cotunnite (PbCl2) in Pnma, no. 62, at the r2SCAN+rVV10 geometry by an optimally tuned hybrid with spin-orbit coupling → theoretical band gap 4.94 eV [experiment: band gap 4.86 eV (probably a direct gap, at an unstated temperature, from optical spectra, on microcrystals embedded in NaCl)]
α-PbAlO(BO3) by r²SCAN+rVV10 → theoretical band gap 3.25 eV
hexagonal BiTeCl in P6_3mc, no. 186, at the r2SCAN+rVV10 geometry by an optimally tuned hybrid with spin-orbit coupling → theoretical band gap 0.91 eV [experiment: band gap 0.7 eV (polar hexagonal layered, optical spectroscopy)]
ThSi2-type BaGe2, single point on the r2SCAN geometry by TASK → theoretical band gap 0.00 eV [experiment: BaGe2 (orthorhombic, Pnma): band gap 1.0 eV]
tetragonal ThOSe in P4/nmm, no. 129, single point on the r2SCAN geometry by DD-RSH-CAM with spin-orbit coupling → theoretical band gap 1.53 eV [experiment: band gap 1.65 eV (single crystal, single-crystal optical absorption)]
orthorhombic AgIO3 in Pca2_1, no. 29 by DFT-r2SCAN → theoretical band gap 2.77 eV [experiment: band gap 3.4 eV (approximate value)]
cubic Rb2TeI6 in Fm-3m, no. 225, at the r2SCAN+rVV10 geometry by DFT-HSE06 → theoretical band gap 1.71 eV [experiment: Rb2TeI6 (P4/mnc): optical gap 1.46 eV (300 K, diffuse reflectance)]
antifluorite Mg2Ge in Fm-3m, on the r2SCAN structure by PBE0 → theoretical band gap 1.11 eV [experiment: band gap 0.54 eV (antifluorite, 298 K, indirect)]
Ba2EuSbO6 in Fm-3m by r²SCAN+rVV10 → theoretical band gap 0.44 eV
half-Heusler HfPdSn by r²SCAN0 → theoretical band gap 1.28 eV
Mg2Pb in Fm-3m, on the r2SCAN structure by r²SCAN's gap plus its shift to 300 K, by r²SCAN's harmonic phonons, and in part a learned potential's expansion of a structure that it relaxed and DFT didn't → theoretical band gap 0.17 eV
CrOCl in Pmmn by optB88-vdW → theoretical band gap 1.27 eV [experiment: band gap 3.2 eV]